DFT results

the scandium zinc rhodium oxide ScZnRhO₄ (space group Imma) ((100) biaxial strain, ε = +1.5%) was studied in PBEsol, where its cell volume per atom equals 11.3 A^3/atom.

ordered Fe₂Sb₀.₅As₀.₅ (space group Imma) was studied in vdW-DF2, where its cell volume per atom equals 16.7 A^3/atom.

Within PBEsol, the gallium scandium indium nitride GaSc₂In₃N₆ (space group P3m1) is found to have a calculated energy band gap of 1.41 eV.

Within r2SCAN, MgTa2O6 (space group P42/mnm) is found to have a cell volume per atom of 11.4 A^3/atom. In the lab, it shows a volume of 11.38 Å³/atom (diffraction).